Task: estimate the PBE+U result for Rb4NiMn2O6 in C2/m.
Answer: lattice constant a 9.723 Å, lattice parameter b 6.474 Å, cell length c 8.207 Å and cell angle beta (conventional cell) 92.00 °

Q: What does r²SCAN give for Lu4CSe3 in Cmmm (on the lattice of Lu4CS3)?
A: The mean nearest-neighbor separation is 2.526 Å and the average Se-site bond length (6 nearest neighbors) is 2.733 Å.

Task: estimate the GGA-PBEsol result for Hf₂CSe MAX phase (+0.8% biaxial strain parallel to (0001)).
Answer: average DOS within approximately ±0.2 eV of the Fermi level 0.171 states/eV per atom, E_strained − E_unstrained 1.861 meV per atom and ⟨σ_∥⟩ (tension positive) 2.570 GPa

Task: estimate the PET-MAD-S 1.6 (machine-learned potential) result for tetragonal Nb₅Pt₃ in P-4m2.
Answer: G_VRH 53.76 GPa, Young's modulus E in the Hill approximation 146.6 GPa, elastic stiffness c11 309.4 GPa, elastic stiffness c12 108.6 GPa, elastic stiffness c13 116.5 GPa and elastic stiffness c33 305.9 GPa

Task: estimate the PET-OMat-S (machine-learned potential) result for monoclinic Cu₂Co₂PtAl₅ in C2/m.
Answer: G_VRH 64.03 GPa, Young's modulus E in the Hill approximation 167.9 GPa, Poisson's ratio (Voigt–Reuss–Hill average) 0.311, longitudinal wave velocity of the polycrystalline aggregate 5.615 km/s, isotropic aggregate V_S 2.941 km/s and θ_D^el 417.6 K

Task: estimate the PET-OMat-S (machine-learned potential) result for rhombohedral ordered In₀.₄Al₀.₆P in R3m (remark: without LO-TO splitting).
Answer: top zone-centre optical mode 455 1/cm

Task: estimate the r²SCAN+rVV10 result for monoclinic VZnCd₂In₃ in C2/m.
Answer: average DOS within approximately ±0.2 eV of the Fermi level 0.343 states/eV per atom

Task: estimate the SevenNet-0 (machine-learned potential) result for YIrAgAl5 in C2/m (-1% uniaxial strain along [010]).
Answer: volume 18 Å³ per atom

Q: What does r²SCAN give for rhombohedral Ca₂AuO₂I in R-3m (-0.75% biaxial strain parallel to (10-10))?
A: The median optical transition energy E_med is 7.049 eV, the E_strained − E_unstrained is 0.940 meV per atom and the ⟨σ_∥⟩ (tension positive) is -0.810 GPa.

Q: What does GGA-PBEsol give for pyrite-type platinum dinitride?
A: The calculated bandgap energy is 1.6 eV.

Q: What does PET-OMat-S (machine-learned potential) give for Hg6S4SeTe in P3m1 (-3% uniaxial strain along [11-20], other dimensions held)?
A: The E_strained − E_unstrained is 5.148 meV per atom and the uniaxial stress (tension positive) is -1.903 GPa.

Q: What does evGW0@PBEsol give for Ba2BiTaO6 in R-3 (at 4 GPa)?
A: The calculated min. direct gap is 3.639 eV and the median optical transition energy E_med is 8.323 eV.
Measurements on Ba2BiTaO6 (R-3) find a band gap of 3.2 eV (film, 40 nm, optical absorption).

Task: estimate the r²SCAN result for Ca2VO4 in I4/mmm.
Answer: bulk modulus B 163 GPa

Task: estimate the HSE result for rhombohedral ordered Si₀.₄Ge₀.₆ in R3m (at a pressure of 3 GPa).
Answer: calculated min. direct gap 1.619 eV

Task: estimate the B1WC result for rhombohedral ordered Ba₀.₈Ca₀.₂Te in R-3m.
Answer: calculated bandgap energy 2.3 eV

Q: What does r²SCAN+D3(BJ) give for GaSbSe2Te in P3m1?
A: The formation enthalpy is -0.3 eV per atom.

Task: estimate the rMS-RPBEl result for tetragonal Cd₂SnS₂Te in I4/mmm.
Answer: formation enthalpy -0.3 eV per atom

Task: estimate the r²SCAN result for cubic MgZr₃N₄ in Pm-3m.
Answer: theoretical density 6.289 g/cm³, mean nearest-neighbor separation 2.269 Å, lattice constant a 4.538 Å and average Zr-site bond length (6 nearest neighbors) 2.269 Å

Task: estimate the DFT-LDA result for orthorhombic SrAg₂SiTe₄ in I222.
Answer: volume 28 Å³ per atom

Q: What does DFT-LDA give for monoclinic SrVI₄ in P2/m?
A: The maximum site-projected spin moment is 2.511 μB.

Task: estimate the HSE result for orthorhombic Hf₃PdO in Cmcm.
Answer: calculated bandgap energy 0.0 eV

Task: estimate the DFT-LDA result for orthorhombic Ta₃GeN in Cmcm (remark: doubtful: it includes the strain energy of another functional's geometry).
Answer: formation enthalpy -0.9 eV per atom

Task: estimate the mBEEF result for trigonal Sn₃SeTe₅ in P3m1.
Answer: average DOS within approximately ±0.2 eV of the Fermi level 0.542 states/eV per atom

Task: estimate the PET-OMat-S (machine-learned potential) result for alpha-caesium perrhenate (at a pressure of 6 GPa).
Answer: volume 19 Å³ per atom

Task: estimate the optPBE-vdW result for tetragonal CaMnO₂ in P4/mmm (AFM ↑↑↓↓).
Answer: average DOS within approximately ±0.4 eV of the Fermi level 0.248 states/eV per atom, maximum site-projected spin moment 3.163 μB and E − E(FM start) -24.66 meV per Mn atom

Task: estimate the r²SCAN result for tetragonal PbTa₇O₉ in P4/mmm.
Answer: bulk modulus B 236 GPa

Task: estimate the GGA-PBEsol result for monoclinic TlCuSnTe₃ in P2₁/m.
Answer: volume 29 Å³ per atom

Q: What does rSCAN give for rhombohedral Sn₅Ge₂C₃ in R3m?
A: The average DOS within approximately ±0.2 eV of the Fermi level is 0.194 states/eV per atom.

Task: estimate the LDA (VWN) result for orthorhombic TaCo in Pnma.
Answer: average DOS within approximately ±0.2 eV of the Fermi level 0.671 states/eV per atom

Task: estimate the AM05 result for trigonal HfTa₂SiC₄ in P3m1 (in the HfTi₂SiC₄ lattice).
Answer: average DOS within approximately ±0.2 eV of the Fermi level 0.186 states/eV per atom

Task: estimate the WC result for monoclinic H₄FeO₂Br₂ in C2/m (AFM ↑↑↓↓).
Answer: net magnetization 0.0 μB per atom

Q: What does HSE give for tetragonal La₄PSe₃ in I4/mmm (remark: doubtful: it includes the strain energy of another functional's geometry)?
A: The formation enthalpy is -2.1 eV per atom.